cesium copper zirconium sulfide CsCuZrS₃ [#63]; optB86b-vdW; computed band gap Eg 0.64 eV; vs experiment: band gap = 1.42 eV (diffuse reflectance)
hexagonal La₂O₃ [#164]; vdW-DF-cx; single-crystal elastic constant C33 131 GPa; single-crystal elastic constant C44 67.0 GPa; single-crystal elastic constant C66 41.7 GPa
Nb4AlC3 [P63/mmc]; revTPSS; compression modulus 227 GPa
Li3BO3 [P21/c]; B3LYP; computed direct band gap 7.58 eV
CsCl-type CsI [Pm-3m], on the r2SCAN+rVV10 structure; r2SCAN+rVV10 with independent particles and r2SCAN+rVV10's gap, at long wavelengths; refractive index 1.87; birefringence 0.000; vs experiment: refractive index = 1.79 (typical value)
K3SmAs2S8 [C2/c]; HSE06; atomic volume 29.1 A^3/atom; vs experiment: volume = 27.49 Å³/atom (220 K, diffraction)
rock-salt BaS [Fm-3m], on the r2SCAN+rVV10 structure; G₀W₀@PBE; computed band gap Eg 3.66 eV; vs experiment: band gap = 3.81 eV (NaCl structure, 2 K, indirect, X-Gamma)
Tl2Cd2(SO4)3 [P213]; rVV10; compression modulus 37 GPa
B2 NiGa [Pm-3m]; r2SCAN0; atomic volume 11.7 A^3/atom; vs experiment: volume = 12.09 Å³/atom (diffraction)
Ag₂In₂GeSe₆ [#9]; MS2; atomic volume 26.4 A^3/atom; vs experiment: volume = 25.76 Å³/atom (diffraction)
CaV2O6 [C2/m]; r2SCAN+rVV10; computed band gap Eg 3.16 eV
rock-salt ThN; revPBE; formation enthalpy -1.41 eV/atom; vs experiment: formation enthalpy = -93.5 kcal/mol (single crystal, 298 K)
zirconium boride ZrB₁₂ [#225]; revPBE+D3; atomic volume 7.5 A^3/atom; vs experiment: volume = 7.81 Å³/atom (140 K, diffraction)
MgO [Fm-3m]; revPBE; highest vibrational frequency at Γ including longitudinal-transverse optical splitting 666 1/cm; zone-center LO phonon frequency 666 1/cm; vs experiment: zone-centre LO phonon = 21.52 THz
BiCuOSe [#129]; vdW-DF2; lattice parameter along the a axis 4.066 Å; lattice parameter c 9.562 Å; vs experiment: a = 3.929, c = 8.929 Å (powder XRD)
wolframite-type MgWO₄; HSE06; computed direct band gap 5.04 eV; vs experiment: band gap = 4.06 eV (wolframite, monoclinic)